Q: What does optB88-vdW give for stannite-type Cu₂ZnSiTe₄ (ε_biax = +0.8% in the (001) plane) (remark: doubtful: the gap is so narrow that the bands may be crossed or inverted)?
A: The calculated smallest direct gap is 0.037 eV.
Experimentally, unstrained Cu2ZnSiTe4 (stannite, I-42m) has a band gap of 1.47 eV (300 K, direct).

Q: What does WC give for SrCaNi8Sn4 (I422)?
A: The density of states within about 0.4 eV of the Fermi level is 0.744 states/eV per atom.

Task: estimate the DFT (r2SCAN) result for CoPdAs (Pnma).
Answer: volume 13.5 Å³ per atom

Q: What does DFT (r2SCAN) give for KLaRu₂O₆ (C2/m)?
A: The formation energy is -1.73 eV per atom.

Task: estimate the PET-OMat-S+D3(BJ) (machine-learned potential) result for an atomically thin sheet of ordered Sn₀.₅Ge₀.₅Bi₂Se₄ (under an in-plane biaxial strain of +4%).
Answer: energy relative to the unstrained cell 14.75 meV/atom and mean in-plane stress, positive in tension 2.768 N/m

Q: What does DFT (r2SCAN) give for CaPd₂SiP (I4mm) (-0.5% axial strain in the [100] direction)?
A: The lattice constant c is 9.931 Å, the density is 6.121 g/cm³, the mean distance to the nearest neighbour is 2.489 Å, the shortest distance from Si to its first shell of neighbours is 2.233 Å, the longest distance from Si to its first shell of neighbours is 2.443 Å and the mean transverse strain is 0.136 %.

Q: What does DFT (r2SCAN) give for ordered In₀.₃₇₅Al₀.₆₂₅P₀.₇₅As₀.₂₅ (R3m) (remark: doubtful: it includes the strain energy of another functional's geometry)?
A: The formation energy is -0.55 eV per atom.

Q: What does hybrid DFT (HSE06) give for sodium tin trichloride (P1) (same cell size and shape as AgSnCl₃)?
A: The calculated smallest direct gap is 4.136 eV.

Task: estimate the DFT (PBEsol) result for Mg7S5SeTe (R3m).
Answer: volume 18.9 Å³ per atom

Q: What does MACE-MPA-0 (machine-learned potential) give for Co2CuAl4 (R-3m)?
A: The shear modulus (Hill average) is 67.93 GPa, the Young's modulus (Hill average) is 175.8 GPa, the elastic constant C11 is 254.6 GPa, the elastic constant C12 is 100.6 GPa, the elastic constant C13 is 81.64 GPa and the elastic constant C33 is 247.0 GPa.

Q: What does DFT (r2SCAN) give for MnFe₅Ni₆ (Cmmm)?
A: The formation energy is -0.11 eV per atom.

Q: What does DFT (PBEsol) give for hexagonal strontium nickelate (P6₃/mmc)?
A: The calculated smallest direct gap is 1.254 eV.

Task: estimate the PET-OMat-S (machine-learned potential) result for cubic BaFeO₃ (-2.4% axial strain in the [111] direction).
Answer: volume 12.9 Å³ per atom
Experiment gives unstrained BaFeO3 (R3m) a volume of 13.08 Å³/atom (293 K, diffraction).

Task: estimate the DFT (PBEsol) result for TiCo2IrSi5 (P3m1) (+0.5% biaxial strain in the (0001) plane).
Answer: density of states within about 0.2 eV of the Fermi level 0.535 states/eV per atom, energy relative to the unstrained cell 0.439 meV/atom and mean in-plane stress, positive in tension 1.183 GPa

Task: estimate the PBEsol+DMFT result for ordered ZrRhSb₀.₂₅As₀.₇₅ (P4̄3m) (-2.25% axial strain in the [001] direction).
Answer: calculated band gap 1.05 eV

Q: What does evGW@r2SCAN give for La₄Ti₃O₁₂ (R3̄)?
A: The calculated smallest direct gap is 5.636 eV.
Experimentally, it has a band gap of 3.95 eV (powder, diffuse reflectance onset).

Q: What does r2SCAN+rVV10 give for Hf₂NiSi₂ (C2/m) (remark: doubtful: it includes the strain energy of another functional's geometry)?
A: The formation energy is -0.92 eV per atom.

Q: What does hybrid DFT (HSE06) give for Y5TiZn6 (Immm)?
A: The formation energy is -0.30 eV per atom.

Q: What does DFT (LDA) give for Li₁₀SiP₂Se₁₂ (P4₂mc) (-0.5% axial strain in the [100] direction)?
A: The calculated smallest direct gap is 1.683 eV.

Q: What does DFT (r2SCAN) give for LiS₂ (Pa3̄)?
A: The volume is 18.5 Å³ per atom.

Task: estimate the rev-vdW-DF2 result for C₂BiO₃ (C2/m).
Answer: calculated smallest direct gap 2.379 eV

Task: estimate the DFT (LDA) result for BaAuAlH₆ (F4̄3m).
Answer: volume 12.4 Å³ per atom

Q: What does vdW-DF-cx give for Sr2NiWO6 (I4/m) (-1% uniaxial strain along [001])?
A: The magnetic moment is 0.20 μB per atom.

Q: What does DFT (r2SCAN) give for K₄Cd₄As₂BiSb (I4mm) (same cell size and shape as K₄Mg₄As₂BiSb)?
A: The mean distance to the nearest neighbour is 3.081 Å and the mean distance from the Cd site to its 4 nearest neighbours is 2.904 Å.

Task: estimate the DFT (LDA) result for B2 lead selenide (P = 4 GPa) (remark: doubtful).
Answer: density of states within about 0.2 eV of the Fermi level 0.529 states/eV per atom

Task: estimate the DFT (r2SCAN) result for CeNi₃B₂ (P6/mmm).
Answer: density of states within about 0.2 eV of the Fermi level 1.332 states/eV per atom

Q: What does DFT (r2SCAN) give for UOsB₄ (Cmmm)?
A: The density of states within about 0.4 eV of the Fermi level is 0.764 states/eV per atom.

Q: What does DFT (PBEsol) give for PtZn₂Sn (P6₃/mmc)?
A: The volume is 17.4 Å³ per atom.

Q: What does hybrid DFT (HSE06) give for Ti₂V₂C₃N (R3̄m)?
A: The lowest optical phonon at the zone centre (negative if imaginary) is 171.5 cm⁻¹.

Q: What does hybrid DFT (HSE06) give for Ni5Al3 (P3m1)?
A: The magnetic moment is 0.26 μB per atom.

Q: What does rev-vdW-DF2 give for C₄₆H₄₄N₆O₂ (P1̄)?
A: The calculated smallest direct gap is 0.839 eV.

Q: What does SOGGA give for delta-molybdenum mononitride (P6₃mc) (P = 15 GPa)?
A: The calculated band gap is 0.00 eV.
In experiments on MoN (hexagonal, ordered, P63mc) at ambient pressure, the band gap is 0 eV (a metal, no gap).